TaNi₃Cu₃Ga (Pmmm), at 12 GPa by AM05 -> calculated electronic band gap 0.00 eV
rock-salt AgBr (Fm-3m) by HSE06 -> calculated electronic band gap 2.02 eV; vs lab value: band gap = 2.5 eV (powder, UV-vis diffuse reflectance)